formula; symmetry; case; lab value; method; remark; result
hcp Hf; -; (10-10) surface plane, 8.3-Å-thick slab; -; DFT (PBE); -; electronic density of states near the Fermi level (within about 0.2 eV) 1.325 states/eV per atom
Sn3Ge3N8; R-3m; neutral lithium interstitial (Li_i), simulation box of 28 atoms; -; DFT (PBEsol); -; max. displacement of host atoms 0.269 Å
Ge2Si; C2/m; neutral germanium-on-silicon antisite (GeSi), +0.5% equibiaxial strain in (001) ∥ cubic {311}, supercell size: 36 atoms; -; HSEsol; -; "calculated largest gap near EF 1.141 eV; calculated energy gap between occupied and unoccupied states 1.141 eV"
cadmium zinc telluride Cd4ZnTe5; Imm2; -; -; PET-MAD-S 1.6 (machine-learned potential); -; frequency of the lowest Γ-point optical mode (negative values denote imaginary frequencies) 27.97 cm⁻¹
alpha-SnO; P4/nmm; -; volume = 17.48 Å³/atom (diffraction); PBE+D3(BJ); -; cell volume per atom 17.5 Å³/atom
Li6SbAs; R-3m; neutral lithium vacancy (VLi) (next to 1 As, 4 Li and 3 Sb), simulation box of 32 atoms; -; DFT-LDA; doubtful; "total spin magnetic moment of the cell 0.003 μ_B; highest spin moment of any atom 0.000 μ_B"
scandium aluminum nitride ScAlN2; P4/mmm; (110) surface plane, 19.3-Å-thick slab; -; HSE06 hybrid DFT; -; ionisation energy 4.24 eV
Zn4SSeTe2; Pm; -; -; DFT (PBEsol); -; "volumetric mass density 5.385 g/cc; average nearest-neighbor distance ⟨dNN⟩ 2.437 Å; lattice parameter a 6.707 Å; b-axis length 4.090 Å; unit-cell edge length c 7.057 Å; β angle of the conventional unit cell 90.07 °"
Mg3Zn3S5Se; P3m1; neutral Se vacancy, 48-atom cell, from the pure elements; -; DFT-LDA; doubtful: it includes the strain energy of another functional's geometry; E_f 3.82 eV
sodium tin nitride NaSnN; P6_3mc; antimony on the tin site (SbSn), 25% Sb substitution; -; PBE+D3; doubtful; "total spin magnetic moment of the cell 0.162 μ_B; highest spin moment of any atom 0.029 μ_B"
PtPdSe3Te; P2_1; -; -; rev-vdW-DF2; -; average distance from Te to its 3 nearest neighbors 2.611 Å
Ga4Se3S; P3m1; -; -; HSE06@PBE; -; "calculated largest gap near EF 1.624 eV; calculated energy gap between occupied and unoccupied states 1.624 eV"